Calculated properties

Crystal; Space group; System; Method; Remark; Result; experiment
CN₃V₄; P3m1, No. 156; at 4.5 GPa; r²SCAN; -; "lattice constant a 3.010 Å; lattice constant c 10.81 Å; density 5.049 g/cm³; mean distance to the nearest neighbour 1.873 Å; shortest distance from C to its first shell of neighbours 1.894 Å; longest distance from C to its first shell of neighbours 1.920 Å"; -
Bi₂Na₂O₃S; Imm2, No. 44; -; r2SCAN+D3(BJ); -; "lattice constant a 4.649 Å; lattice constant b 4.720 Å; lattice constant c 14.33 Å; density 5.746 g/cm³; mean distance to the nearest neighbour 2.331 Å"; -
LiPSe₂; Cc, No. 9; -; PBE; -; "lattice constant a 12.33 Å; lattice constant b 5.569 Å; lattice constant c 5.535 Å; density 3.696 g/cm³; mean distance to the nearest neighbour 2.399 Å; β of the conventional cell 112.2 °"; -
ordered CdS₀.₂₅Se₀.₂₅Te₀.₅; Pm, No. 6; -; PBE; -; "lattice constant a 7.341 Å; lattice constant b 4.484 Å; lattice constant c 7.766 Å; density 5.299 g/cm³; mean distance to the nearest neighbour 2.676 Å; β of the conventional cell 90.02 °"; -
Ba2SrTi3O9; Cmmm; -1% biaxial strain in the (001) plane; r²SCAN; -; "lattice constant a 5.562 Å; lattice constant b 16.67 Å; lattice constant c 3.997 Å; density 5.824 g/cm³; mean distance to the nearest neighbour 2.128 Å; shortest distance from Ba to its first shell of neighbours 2.780 Å"; -
SnSi6Ge7; R3; -; PBEsol; -; "lattice constant a 10.53 Å; lattice constant c 9.748 Å; density 4.236 g/cm³; mean distance to the nearest neighbour 2.416 Å; shortest distance from Ge to its first shell of neighbours 2.395 Å; longest distance from Ge to its first shell of neighbours 2.611 Å"; -
Hf₂NbSi₈Ti₅; Pmm2, No. 25; +1.2% biaxial strain in the (010) plane; r²SCAN; -; "lattice constant a 3.676 Å; lattice constant b 7.375 Å; lattice constant c 9.311 Å; density 6.012 g/cm³; mean distance to the nearest neighbour 2.595 Å; shortest distance from Nb to its first shell of neighbours 2.652 Å"; -
3R-WS2; R3m; -; PBE+D3(BJ); -; "lattice constant a 3.157 Å; lattice constant c 18.12 Å; density 7.894 g/cm³; mean distance to the nearest neighbour 2.407 Å; shortest distance from W to its first shell of neighbours 2.407 Å; longest distance from W to its first shell of neighbours 2.408 Å"; a = 3.162, c = 18.35 Å (3R), density = 7.73 g/cm³ (3R)
Pt2NiAg2Cu7; Pmmm; at 8 GPa; PBEsol; -; "lattice constant a 3.561 Å; lattice constant b 3.746 Å; lattice constant c 11.06 Å; density 12.49 g/cm³; mean distance to the nearest neighbour 2.526 Å; shortest distance from Ag to its first shell of neighbours 2.539 Å"; -
Al₂LaLuO₆; I4̄2m, No. 121; +2% biaxial strain in the (001) plane; PBEsol; -; "lattice constant a 5.335 Å; lattice constant c 7.402 Å; density 7.313 g/cm³; mean distance to the nearest neighbour 1.987 Å; shortest distance from Lu to its first shell of neighbours 2.257 Å; longest distance from Lu to its first shell of neighbours 2.257 Å"; -
F₆Mn₃NaO₂; P2₁/c, No. 14; -; PBE+U; -; "lattice constant a 5.760 Å; lattice constant b 4.985 Å; lattice constant c 10.39 Å; β of the conventional cell 96.20 °"; -
BiSbSe₃; R3m, No. 160; R3m order with 33% unlike pairs; PBE+D3(BJ); -; "lattice constant a 4.084 Å; lattice constant c 28.19 Å; density 6.945 g/cm³; mean distance to the nearest neighbour 2.865 Å"; -
Cd₂Te₃Zn; Cmc2₁, No. 36; +1% biaxial strain in the (010) plane; PBEsol; -; "lattice constant a 4.513 Å; lattice constant b 23.12 Å; lattice constant c 7.439 Å; density 5.759 g/cm³; mean distance to the nearest neighbour 2.700 Å; shortest distance from Zn to its first shell of neighbours 2.628 Å"; -
wurtzite AlSb; P63mc; -1.5% uniaxial strain along [0001]; r²SCAN; -; "lattice constant a 4.371 Å; lattice constant c 7.076 Å; density 4.220 g/cm³; mean distance to the nearest neighbour 2.664 Å; shortest distance from Sb to its first shell of neighbours 2.664 Å; longest distance from Sb to its first shell of neighbours 2.671 Å"; unstrained AlSb (zincblende, F-43m): density = 4.22 g/cm³
YRe2SiC; Cmcm; -1% biaxial strain in the (001) plane; PBE; -; "lattice constant a 3.907 Å; lattice constant b 10.79 Å; lattice constant c 7.349 Å; density 10.75 g/cm³; mean distance to the nearest neighbour 2.200 Å; shortest distance from Re to its first shell of neighbours 1.934 Å"; -
Nb₂PdS₃Se₃; Cm, No. 8; -; PBE+D3(BJ); -; "lattice constant a 11.99 Å; lattice constant b 3.279 Å; lattice constant c 10.07 Å; density 5.819 g/cm³; mean distance to the nearest neighbour 2.459 Å; β of the conventional cell 115.6 °"; -
moschelite (mercurous iodide); -; -; r2SCAN+D3(BJ); -; "lattice constant a 4.939 Å; lattice constant c 11.77 Å; density 7.576 g/cm³; mean distance to the nearest neighbour 2.696 Å; shortest distance from Hg to another atom 2.626 Å"; a = 4.933, c = 11.633 Å (diffraction), density = 7.7 g/cm³ (tetragonal, X-ray density)
Sc8InGaAl2N12; P-1; -; PBE; -; "lattice constant a 6.317 Å; lattice constant b 6.318 Å; lattice constant c 8.245 Å; density 4.828 g/cm³; mean distance to the nearest neighbour 2.185 Å; shortest distance from Ga to its first shell of neighbours 2.188 Å"; -
CGe₃; P4̄m2, No. 115; +2.4% biaxial strain in the (110) plane; PBEsol; -; "lattice constant a 3.629 Å; lattice constant c 10.54 Å; density 5.505 g/cm³; mean distance to the nearest neighbour 2.211 Å; shortest distance from Ge to its first shell of neighbours 2.097 Å; longest distance from Ge to its first shell of neighbours 2.403 Å"; -
AuSn₂Zn₂; Ccc2, No. 37; -; PBE; -; "lattice constant a 6.067 Å; lattice constant b 11.90 Å; lattice constant c 6.085 Å; density 8.545 g/cm³; mean distance to the nearest neighbour 2.738 Å"; -
calcite-type iron borate; -; -0.8% uniaxial strain along [0001]; r²SCAN; not the ground state; "lattice constant a 4.653 Å; lattice constant c 14.37 Å; density 4.241 g/cm³; mean distance to the nearest neighbour 1.510 Å; shortest distance from O to its first shell of neighbours 1.379 Å; longest distance from O to its first shell of neighbours 1.379 Å"; "unstrained FeBO3 (rhombohedral calcite structure, R-3c): a = 4.626, c = 14.493 Å (single crystal); unstrained FeBO3 (trigonal, R-3c): density = 4.28 g/cm³ (298 K, X-ray density)"
Ba₂FeTaO₆ (barium iron tantalate); P4/mmm, No. 123; -; PBE; not the ground state; "lattice constant a 4.035 Å; lattice constant c 8.536 Å; density 7.258 g/cm³; mean distance to the nearest neighbour 2.164 Å; shortest distance from Ba to its first shell of neighbours 2.805 Å; longest distance from Ba to its first shell of neighbours 3.075 Å"; -
Co₃RuSi₈; C2/m, No. 12; at 6 GPa; PBEsol; -; "lattice constant a 12.48 Å; lattice constant b 3.738 Å; lattice constant c 6.583 Å; density 5.490 g/cm³; mean distance to the nearest neighbour 2.281 Å; shortest distance from Co to its first shell of neighbours 2.257 Å"; -
ScAlN2; P4/mmm; +0.8% biaxial strain in the (110) plane; PBEsol; -; "lattice constant a 3.042 Å; lattice constant c 4.350 Å; density 4.125 g/cm³; mean distance to the nearest neighbour 2.137 Å; shortest distance from Sc to its first shell of neighbours 2.137 Å; longest distance from Sc to its first shell of neighbours 2.175 Å"; -